Within DFT (r2SCAN), monoclinic Ca3HfZr2Bi6 (space group C2/m) is found to have an atomic volume of 30 Å^3/atom.

L12 TiCo3 (space group Pm-3m) (-1.2% biaxial strain in the (111) plane) was studied in DFT (r2SCAN) (remark: doubtful), where its a equals 3.565 angstrom, its calculated density equals 8.232 g/cc, its average nearest-neighbor distance equals 2.505 angstrom, its shortest Ti–neighbor distance in the first coordination shell equals 2.505 angstrom, its distance from Ti to its farthest first-shell neighbor equals 2.537 angstrom and its strain perpendicular to the (111) plane equals 0.665 %. Experimentally, unstrained TiCo3 (Pm-3m) has a = 3.571 Å (diffraction).

Within hybrid DFT (HSE06), hexagonal TaZrC2 (space group P-6) is found to have a calculated E_gap of 0.0 eV.

monoclinic CaZrTi2O7 (space group C2) was studied in DFT (r2SCAN), where its formation enthalpy equals -3.5 eV per atom. As measured, CaZrTi2O7 (zirconolite, C2/c) has a formation enthalpy of -3713.8 kJ/mol (298.15 K, oxide melt solution calorimetry).

rhombohedral Ga7P2As2Sb3 (space group R3m) was studied in hybrid DFT (HSE06), where its formation enthalpy equals -0.3 eV per atom.

Within DFT-LDA, trigonal Pb5CdS5Se (space group P3m1) ([0001] axis strained uniaxially by +2%) is found to have a strain energy of 1.803 meV/atom and a uniaxial normal stress (compression negative) of 1.209 GPa.

Within SevenNet-0 (machine-learned potential), orthorhombic ZnPt2In (space group Cmcm) (remark: without LO-TO splitting) is found to have a highest phonon wavenumber at q = 0 (without LO–TO splitting) of 176 cm^-1.

monoclinic Cs2H2SSe (space group Pm) was studied in DFT (r2SCAN), where its atomic volume equals 33 Å^3/atom.

tetragonal SrCu2O2 (space group I41/amd) ([001] axis strained uniaxially by +1%) was studied in DFT (PBEsol) (remark: without LO-TO splitting), where its highest phonon wavenumber at q = 0 (without LO–TO splitting) equals 603 cm^-1.

orthorhombic TiRu3O8 (space group Immm) was studied in hybrid DFT (HSE06), where its near-Fermi-level density of states (DOS, window half-width ≈ 0.4 eV) equals 0.397 states/eV per atom.

antiperovskite Co3MgC (space group Pm-3m) was studied in DFT (r2SCAN) (remark: doubtful: the run may have ended in a false, metastable or unconverged electronic or spin state), where its spin polarization near the Fermi level equals -4.02 % and its largest atomic spin magnetic moment equals 0.856 μ_B.

Within DFT (PBEsol), tetragonal CdCoOS (space group P4/nmm) is found to have a minimum optical phonon frequency ω_min at the Γ point (imaginary modes negative) of 25.16 cm^-1.

hexagonal CaNiZn4 (space group P-6m2) was studied in DFT (r2SCAN), where its calculated density equals 6.166 g/cc, its average nearest-neighbor distance equals 2.610 angstrom, its a equals 5.236 angstrom, its c lattice constant equals 4.087 angstrom and its mean distance between the Zn site and its first-shell neighbors equals 2.577 angstrom.

orthorhombic NH4At (space group Imm2) was studied in N12, where its formation enthalpy equals -0.4 eV per atom.

tetragonal HfMo5Ge2 (space group P-4m2) was studied in MS-B86bl, where its near-Fermi-level density of states (DOS, window half-width ≈ 0.2 eV) equals 0.465 states/eV per atom.

Within r2SCAN+rVV10, Li2ReBr5Cl (space group P1) (remark: not the ground state; doubtful) is found to have a direction-averaged hole mass mh (harmonic mean) of 1.918 m_e.

Within hybrid DFT (HSE06), rhombohedral Ag6TeSe6 (space group R-3m) is found to have a calculated E_gap of 0.0 eV.

Within DFT (r2SCAN), YRuCu (space group Imma) (-2% biaxial strain in the (001) plane) is found to have a distance from Ru to its farthest first-shell neighbor of 2.667 angstrom and a strain perpendicular to the (001) plane of 2.459 %.

cubic Hf3TaCN3 (space group Pm-3m) (at the lattice parameters of Hf3ZrCN3) was studied in HSE12s, where its calculated E_gap equals 0.0 eV.

orthorhombic Cu2CdTiS2Se2 (space group Fmm2) was studied in hybrid DFT (HSE06), where its calculated E_gap equals 1.5 eV.

RuO2 (space group P42/mnm) (+3% biaxial strain in the (110) plane) was studied in r2SCAN+SOC, where its atomic volume equals 11 Å^3/atom. Experimentally, unstrained RuO2 (P42/mnm) has a volume of 10.46 Å³/atom (diffraction).

monoclinic Rb2YScS4 (space group P2/m) was studied in mBEEF, where its formation enthalpy equals -2.0 eV per atom.

Within hybrid DFT (HSE06), IrGaO4 (space group I41md) is found to have a formation enthalpy of -1.1 eV per atom.

Within MACE-MPA-0 (machine-learned potential), orthorhombic Ti4N3 (space group Cmmm) (-2.25% uniaxial deformation along [010], cell otherwise fixed) is found to have a minimum optical phonon frequency ω_min at the Γ point (imaginary modes negative) of 198.9 cm^-1.

orthorhombic Nb3RuCN2 (space group Immm) was studied in MACE-MPA-0 (machine-learned potential), where its minimum optical phonon frequency ω_min at the Γ point (imaginary modes negative) equals 36.61 cm^-1.

rhombohedral ordered Sr0.5Ca0.5BiO3 (space group R3) was studied in PBEsol+D3(BJ), where its atomic volume equals 15 Å^3/atom.

Ag10InSn (space group C2/m) (+1.5% biaxial strain in the (001) plane) was studied in DFT (PBEsol) (remark: doubtful), where its near-Fermi-level density of states (DOS, window half-width ≈ 0.4 eV) equals 0.264 states/eV per atom and its strain energy equals 1.041 meV/atom.

bixbyite alumina (space group Ia-3) was studied in LC-ωPBE+SOC, where its calculated E_gap equals 13.1 eV. As measured, Al2O3 (sapphire, R-3c) has a band gap of 9.0 eV.

Within hybrid DFT (HSE06), Cd5STe4 (space group R3m) (+1.6% uniaxial strain along [1-100], other dimensions held) is found to have a calculated E_gap of 1.1 eV.

tetragonal zinc titanium nitride (space group I-42d) was studied in DFT-LDA, where its CBM effective mass equals 0.69 m_e.

Within LDA+U, rhombohedral Ba2CuO2Cl (space group R-3m) is found to have a calculated E_gap of 2.9 eV.

monoclinic Cu2HgSiSTe2Se (space group Cm) was studied in DFT (r2SCAN), where its calculated E_gap equals 0.3 eV.